As measured, TaN (phase not stated) has a work function of 4.3 eV (film, approximate, gate metal). With PBE, we obtain for the (10-10) surface of TaN (space group P-62m) (16.5 Å film) a work function φ of 4.44 eV.

Experimentally, InS (Pnnm) has a volume of 23.29 Å³/atom (diffraction). Calculations on monoclinic InS (indium(II) sulfide) (space group C2/m, monoclinic) with PBEsol+D3 yield a V/N of 22.1 Å³/atom.

With PBE+D3, we obtain for monoclinic AgCuI2 (space group P2_1/m, monoclinic) (remark: doubtful: it includes the strain energy of another functional's geometry) a ΔH_f of -0.31 eV atom⁻¹.

Calculations on a trigonal NbMo2(10-10) slab (space group P-3m1, trigonal) (11.6 Å slab) with MACE-MPA-0 (machine-learned potential) yield a specific surface energy of 2.98 J/m².

With CHGNet 0.3.0 (machine-learned potential), we obtain for the (11-20) surface of HfTaN2 (space group P-6m2) (6.0 Å film) a specific surface energy of 1.09 J/m².

With PBE, we obtain for a trigonal Ti4Al2CN(11-20) slab (space group P-3m1, trigonal) (6.1 Å slab) a specific surface energy of 2.28 J/m².

With rev-vdW-DF2, we obtain for a 2D slab of brucite-type H2CoO2 (2 ML) a thickness between the outermost atoms of 8.731 Å and a mean layer spacing of 4.636 Å.

With PBEsol, we obtain for an orthorhombic CdCoF4(010) slab (space group Cmmm, orthorhombic) (13.9 Å slab) a work function φ of 5.43 eV.

With PET-MAD-S 1.6 (machine-learned potential), we obtain for B11 ZrAg (space group P4/nmm) a ΔH_f of -0.13 eV atom⁻¹.

Calculations on a neutral Se vacancy (site 3 of 8) in Hf4TiS2Se8 (space group P3m1) (45-atom cell) with PBE+D3(BJ) yield a density of states N(E) averaged over approximately E_F ± 0.4 eV of 0.264 states/eV per atom.

Calculations on orthorhombic W2MoSi6 (space group Immm, orthorhombic) with LAK yield a density of states N(E) averaged over approximately E_F ± 0.4 eV of 0.090 states/eV per atom.

With revPBE+D3(BJ), we obtain for a neutral aluminum self-interstitial (Al_i) in rhombohedral GaAlO3 (space group R-3, rhombohedral) (40-atom supercell) a cell spin magnetic moment of 1 μB and a maximum atom-resolved spin moment of 0.457 μB.

Calculations on rhombohedral InAl3O6 (space group R3, rhombohedral) with HSE06@PBE yield a calculated largest energy gap near the Fermi level of 5.456 eV and a calculated energy gap between occupied and unoccupied states of 5.456 eV.

Calculations on a neutral sodium self-interstitial (Na_i) in monoclinic KNa4Cl5 (space group C2/m, monoclinic) (30-atom cell, chemical potentials of the pure elements) with r2SCAN yield a defect formation enthalpy ΔH_f of 2.84 eV.

Calculations on a rhombohedral Al2PSb(11-20) slab (space group R3m, rhombohedral) (14.4 Å slab) with HSE06 yield a calculated lowest direct bandgap of 1.448 eV.

Calculations on SnGeSeS3 (space group Pm) with PET-OMAD-S (machine-learned potential) (remark: doubtful: it includes the strain energy of another functional's geometry) yield a mixing energy relative to SnGeSe4 and SnGeS4 in the P2/m structure of 3.622 meV per atom.

Experiment gives Fe (Fm-3m) a volume of 11.58 Å³/atom (diffraction). With PBEsol, we obtain for Fe (space group Fm-3m) (remark: doubtful) a V/N of 9.9 Å³/atom.

With r2SCAN, we obtain for a manganese atom occupying a silicon lattice site (MnSi) (next to 4 Si) in cubic Si5C3 (space group P-43m, cubic) (site fraction 1/20) (remark: doubtful: the moment doesn't fit the electron count, so bands are partly filled on this k-mesh) a cell spin magnetic moment of 1.963 μB and a maximum atom-resolved spin moment of 2.288 μB.

Calculations on a 2D slab of monoclinic HfSnSe4 (space group C2/m, monoclinic) (2 ML) with HSE06@PBE yield an EA of 4.96 eV.

Calculations on an orthorhombic Mn2RuGe(100) slab (space group Ama2, orthorhombic) (6.1 Å slab) with RPBE yield a total magnetic moment per atom of 1.42 μB/atom.

With optB88-vdW, we obtain for a (100)-oriented slab of WNb (thickness of about 10 Å, with substitution of the outermost Nb by Ta) a work function φ of 4.30 eV.

Calculations on the (001) surface of Al4SiO8 (space group C2/m) (22.3 Å film) with PBE yield an EA of 3.93 eV.

With PBE+D3(BJ), we obtain for a 2D slab of hexagonal NbSSe (space group P6_3mc, hexagonal) (1 layer thick) an avg. NN distance r_NN of 2.512 Å, a thickness between the outermost atoms of 3.244 Å and an a-axis length of 3.373 Å.

With vdW-DF2, we obtain for a rhombohedral K2HCl(11-20) slab (space group R-3m, rhombohedral) (8.6 Å slab) an EA of 0.76 eV.